PBE0 run on NaClF6 (C2/m) finished: net magnetic moment μ = 0.00 Bohr magnetons per atom
GGA-PBE run on orthorhombic HfSeS (No. 62) finished: net magnetic moment μ = 0.00 Bohr magnetons per atom
HSE06 run on triclinic Ca₃Y₂Hf₃O₁₂ (No. 1) finished: calculated lowest direct bandgap = 6.08 eV
r²SCAN run on rhombohedral PdCrS₂ (No. 166) finished: max. atomic moment = 2.51 μB, μ0M = 0.00 T, abs((N_↑ − N_↓)/(N_↑ + N_↓)) at EF = 0.0 %, magnetic energy difference ΔE = E_other − EFM (lowest-energy other order) = -40.1 meV per magnetic atom
HSE06 run on K2LiSb (Cmcm) finished: E_f = -0.55 eV/atom
r²SCAN+U run on hexagonal Cs₃V₂Cl₉ (No. 194) finished: average volume per atom = 30.0 Å3/atom
r²SCAN run on tetragonal W₅Si₃ (No. 140) finished: calculated band-gap energy = 0.00 eV; vs measured: band gap = 0 eV (a metal, no gap)
r²SCAN+rVV10 run on Ba2MgCl6 (I4/mmm) finished: E_f = -2.71 eV/atom
r²SCAN run on cubic Pb₂LuSbO₆ (No. 225) finished: E_f = -2.02 eV/atom
r²SCAN+rVV10 run on tetragonal Ba(HF₂)F (No. 136) finished: D_calc = 4.80 g cm⁻³, energy relative to competing phases = 82 meV/atom, cohesive energy Ec = 4.64 eV/atom; vs measured: Ba(HF2)F (phase not stated): density = 4.603 g/cm³
GGA-PBE run on rhombohedral NaTaN₂ (No. 166) finished: D_calc = 7.93 g cm⁻³, energy relative to competing phases = -175 meV/atom, cohesive energy Ec = 5.84 eV/atom
r²SCAN+rVV10 run on trigonal CuInS₂ (No. 156) finished: D_calc = 5.28 g cm⁻³, cohesive energy Ec = 3.78 eV/atom; vs measured: CuInS2 (chalcopyrite, I-42d): density = 4.75 g/cm³
r²SCAN run on Ta2O3 (R-3) finished: net magnetic moment μ = 0.00 Bohr magnetons per atom
r²SCAN run on hexagonal La₃MnFeS₇ (No. 173) finished: net magnetic moment μ = 0.00 Bohr magnetons per atom
DD-r²SCANH with spin-orbit coupling run on Ca3As2 (P-3m1) finished: minimum direct energy gap less the fundamental gap with the dielectric-dependent hybrid DD-r²SCANH = 0.44 eV
r²SCAN+rVV10 run on tetragonal KCuZnS₂ (No. 119) finished: net magnetic moment μ = 0.00 Bohr magnetons per atom